Simulation summary

In the lab, InBr (Cmcm) shows a band gap of 2.13 eV (an indirect exciton gap, at 2 K, by wavelength-modulated absorption, on a single crystal).
Task: estimate the DD-RSH-CAM with spin-orbit coupling result for indium(I) bromide (Cmcm).
Answer: computed E_gap 1.51 eV

Task: estimate the r²SCAN+rVV10 result for K2HgO2 (I4/mmm).
Answer: enthalpy of formation -1.23 eV/atom